t-Na$_{3}$PS$_{4}$; HSE06; calculated E$_{g}$ 3.37 eV; vs expt.: band gap 4.05 eV (powder, UV-vis diffuse reflectance)
Cu$_{3}$NbSe$_{4}$ (I$\bar{4}$2m, #121); HSE06; calculated E$_{g}$ 0.90 eV; vs expt.: Cu3NbSe4 (P-43m): band gap 2.13 eV (optical)
Ba3Ti3O8 (Cmcm); r2SCAN+rVV10; calculated E$_{g}$ 0.00 eV
PbFCl-type BaIF; r²SCAN; calculated E$_{g}$ 4.53 eV